When triclinic Sn₂Si₄CGe₅ in #1 is calculated with DFT (r2SCAN), the V/N is 21.3 Å3/atom.

When tetragonal tungsten phosphide WP in #109 (+2% uniaxial strain along [100]) is calculated with SevenNet-0 (machine-learned potential), the V/N is 14.6 Å3/atom. In the lab, unstrained WP (Pnma) shows a volume of 14.39 Å³/atom (diffraction).